alpha-magnesium sulfate, shear strain of +5.4% between the [010] and [100] directions | PBE+D3(BJ) | computed minimum direct energy gap 5.416 eV
rutile SnO2 [P42/mnm] | DFT-r2SCAN | computed minimum direct energy gap 1.718 eV [observed: band gap = 3.5 eV (rutile)]
ZnCd2SeTe2 [Imm2, orthorhombic], shear strain of +4.5% between the [010] and [001] directions | DFT (LDA) | computed minimum direct energy gap 0.498 eV
ordered W0.25Mo0.75Se2 [Pmm2, orthorhombic], biaxially strained by -1.5% in the (010) plane | optB88-vdW | computed minimum direct energy gap 1.097 eV
wurtzite InAs [P63mc] | DFT-HSE06 | computed minimum direct energy gap 0.217 eV [observed: InAs (wurtzite, P63mc): band gap = 0.48 eV (nanostructure, 10 K, polarized photocurrent spectroscopy)]
In8GeSiO16 [P-1], at 6 GPa | DFT-PBEsol | computed minimum direct energy gap 1.228 eV
w-boron nitride | PBE0 | computed minimum direct energy gap 10.72 eV [observed: BN (hexagonal (layered), P63/mmc): smallest direct gap = 6.42 eV (film, 300 K, photocurrent excitation spectroscopy)]
V4BaCs2O12 [P4/mmm, tetragonal] | PBE0 | computed minimum direct energy gap 5.007 eV
Cd4ZnSe4Te [R3m], -1% uniaxial strain along [0001] | HSEsol | computed minimum direct energy gap 0.670 eV
K2TeOF4 [Cmcm, orthorhombic], external pressure of 1.5 GPa | HSE06@PBE | computed minimum direct energy gap 6.586 eV
platinum dioxide (PtO2), isolated sheet | DFT (LDA) | computed minimum direct energy gap 2.177 eV
cesium iodide (CsI) [Pm-3m, cubic], using the CsBr cell parameters | GW (G0W0@PBE) | computed minimum direct energy gap 5.737 eV [observed: unstrained CsI (Pm-3m): band gap = 6.4 eV (host lattice of activated phosphor)]